First-principles data

Compound, Space group, Case, Method, Result, lab value
NbReS₂Te₂, Pmn2₁, ε_biax = +2.4% in the (001) plane, r²SCAN+D3(BJ), lattice constant a 3.438 Å; lattice constant b 6.210 Å; lattice constant c 12.78 Å; density 7.282 g/cm³; mean distance to the nearest neighbour 2.534 Å; shortest distance from Nb to its first shell of neighbours 2.419 Å, -
ordered NiGe₀.₅Si₀.₅, Pmn2₁, -, DFT-PBE, lattice constant a 3.391 Å; lattice constant b 5.331 Å; lattice constant c 5.742 Å; density 6.979 g/cm³; mean distance to the nearest neighbour 2.323 Å; shortest distance from Ge to its first shell of neighbours 2.367 Å, -
Ge4HfSnO8, P2/m, -, DFT-PBEsol, lattice constant a 7.036 Å; lattice constant b 3.128 Å; lattice constant c 9.065 Å; density 5.957 g/cm³; mean distance to the nearest neighbour 1.997 Å; β of the conventional cell 90.09 °, -
GdFeO3-type BaZrS₃, -, -, DFT-PBEsol, lattice constant a 7.082 Å; lattice constant b 9.934 Å; lattice constant c 6.949 Å; density 4.412 g/cm³; mean distance to the nearest neighbour 2.648 Å; shortest distance from Ba to its first shell of neighbours 3.141 Å, "a = 7.064, b = 9.984, c = 7.022 Å (powder X-ray diffraction, on the paper's own axes)"
SnZnO₂, P4mm, under 1 GPa, r²SCAN+D3(BJ), lattice constant a 3.862 Å; lattice constant c 12.98 Å; density 5.560 g/cm³; mean distance to the nearest neighbour 2.091 Å; shortest distance from Sn to its first shell of neighbours 2.206 Å; longest distance from Sn to its first shell of neighbours 2.241 Å, -
GeSiO4, P63, -, DFT-PBE, lattice constant a 5.136 Å; lattice constant c 8.944 Å; density 2.677 g/cm³; mean distance to the nearest neighbour 1.645 Å; shortest distance from O to its first shell of neighbours 1.614 Å; longest distance from O to its first shell of neighbours 1.750 Å, -
α-MoSi₂, -, uniaxial [001] strain of -2.4%, DFT-PBE, lattice constant a 3.231 Å; lattice constant c 7.685 Å; density 6.296 g/cm³; mean distance to the nearest neighbour 2.551 Å; shortest distance from Mo to its first shell of neighbours 2.573 Å; longest distance from Mo to its first shell of neighbours 2.614 Å, "unstrained MoSi2 (C11b, I4/mmm): a = 3.19, c = 7.83 Å; unstrained MoSi2 (tetragonal MoSi2 type, I4/mmm): density 6.28 g/cm³"
NbWS₄, P-6m2, ε_biax = +1% in the (0001) plane, PBE+D3(BJ), lattice constant a 3.259 Å; lattice constant c 11.98 Å; density 6.102 g/cm³; mean distance to the nearest neighbour 2.443 Å; shortest distance from W to its first shell of neighbours 2.429 Å; longest distance from W to its first shell of neighbours 2.429 Å, -